Computed values

Measurements on CdS (hexagonal, point group 6mm, P63mc) find a longitudinal speed of sound of 4500 m/s, or 4.5 km/s (single crystal, extensional mode). Measurements on CdS (wurtzite, P63mc) find a transverse speed of sound of 1.84 km/s and a Debye temperature of 219 K (0 K). Within MACE-MPA-0 (machine-learned potential), rock salt cadmium sulfide in Fm-3m is found to have a longitudinal speed of sound in a polycrystal of 4.414 km/s, a transverse speed of sound in a polycrystal of 2.309 km/s and an elastic Debye temperature of 279.3 K.
As measured, NiI2 (C2/m) has a = 6.765, b = 3.919 Å (quoted from Kuindersma, on the paper's own axes). As measured, NiI2 (hexagonal, R-3m) has a density of 5.83 g/cm³. nickel iodide (NiI2) in C2/m was studied in rVV10, where its density equals 5.837 g/cm³, its mean distance to the nearest neighbour equals 2.762 Å, its lattice constant a equals 6.891 Å, its lattice constant b equals 3.987 Å, its lattice constant c equals 6.471 Å and its β of the conventional cell equals 90.14 °.
LaScB2O6 in R-3 was studied in r²SCAN (remark: doubtful), where its mean electron effective mass equals 5.16 electron masses.
Within PBE+U, Zn3InFeO6 in Cm is found to have a lattice constant a of 5.792 Å, a lattice constant b of 3.343 Å, a lattice constant c of 14.23 Å and a β of the conventional cell of 97.80 °.
Within PET-OMat-S+D3(BJ) (machine-learned potential), Be2PI in P3m1 (on the lattice of Be2AsI) is found to have a bulk modulus of 27 GPa.
In the lab, unstrained SrRuO3 (Pnma) shows a volume of 12.08 Å³/atom (diffraction). SRO (SrRuO3) in I4/mcm (biaxial ε_∥ = +1.5%, (110) plane) was studied in r²SCAN, where its volume equals 12.4 Å³ per atom.
Ag5CuSn2 in Pmm2 (+1% strain along [010], no Poisson relaxation) was studied in PBEsol+D3, where its density of states within about 0.2 eV of the Fermi level equals 0.281 states/eV per atom.
Measurements on SiC (α, P63mc) find a hole mass of 1 m_e (weighted average). Within r²SCAN, 21R-silicon carbide in R3m is found to have a hole mass (harmonic mean over directions) of 0.599 m_e.